{"formula": "inverse spinel cupric ferrite", "sg": "Imma", "xc": "HSE06+D3", "remark": "D3 may have made this false", "V/N [Å^3/atom]": 10.3}
{"formula": "orthorhombic nickel monosilicide", "sg": "Pnma", "measured": "volume 12.09 Å³/atom (diffraction)", "xc": "rev-vdW-DF2", "V/N [Å^3/atom]": 12.1}
{"formula": "NaBa2Cu3S5", "sg": "C2/m", "measured": "volume 21.35 Å³/atom (293 K, diffraction)", "xc": "r2SCAN+D4", "V/N [Å^3/atom]": 21.1}
{"formula": "θ-Fe4Al13", "xc": "r2SCAN+D3", "V/N [Å^3/atom]": 13.9}
{"formula": "La3CuGeSe7", "sg": "P6_3", "measured": "volume 25.46 Å³/atom (diffraction)", "xc": "GGA-PBE", "V/N [Å^3/atom]": 26.2}
{"formula": "Hg7InS6Cl5", "sg": "P-1", "measured": "volume 25.02 Å³/atom (293 K, diffraction)", "xc": "revTPSS", "V/N [Å^3/atom]": 26.6}
{"formula": "schreibersite (triiron phosphide)", "xc": "optB88-vdW", "V/N [Å^3/atom]": 11.2}
{"formula": "cooperite (platinous sulfide)", "measured": "volume 18.36 Å³/atom (diffraction)", "xc": "optB88-vdW", "V/N [Å^3/atom]": 19.1}
{"formula": "B1 calcium monosulfide", "measured": "volume 23.03 Å³/atom (diffraction)", "xc": "GGA-PBE", "V/N [Å^3/atom]": 23.3}
{"formula": "columbite-type magnesium metaniobate", "measured": "volume 11.31 Å³/atom (diffraction)", "xc": "BLYP", "V/N [Å^3/atom]": 12.0}
{"formula": "KSi2P3", "sg": "C2/c", "measured": "volume 22.44 Å³/atom (296 K, diffraction)", "xc": "SCAN", "V/N [Å^3/atom]": 22.4}
{"formula": "Rh2TiSn", "sg": "I4/mmm", "xc": "r2SCANh", "V/N [Å^3/atom]": 15.4}